Crystal & Space group & Theory & Remark & Result & expt. \\
\hline
hafnon (hafnium(IV) silicate) & - & r2SCAN & without LO-TO splitting & highest zone-center phonon frequency 1028 cm⁻¹ & highest zone-centre phonon 1022 cm⁻¹ (powder, Raman spectroscopy) \\
LiRh2Ge & Fm-3m & r2SCAN & - & density 9.42 g/cm³; energy above competing phases -209 meV/atom; cohesive energy 4.76 eV/atom; states at Fermi level 0.25 per eV per atom & - \\
C14 TaCo2 & P63/mmc & r2SCAN & - & density 12.89 g/cm³; energy above competing phases 38 meV/atom; cohesive energy 5.90 eV/atom; states at Fermi level 1.11 per eV per atom & TaCo2 (α, MgZn2 type, P63/mmc): density 12.73 g/cm³ (X-ray density, X-ray diffraction) \\
chalcopyrite silver aluminium diselenide & I-42d & r2SCAN & - & theoretical band gap 1.79 eV & band gap 2.55 eV (chalcopyrite) \\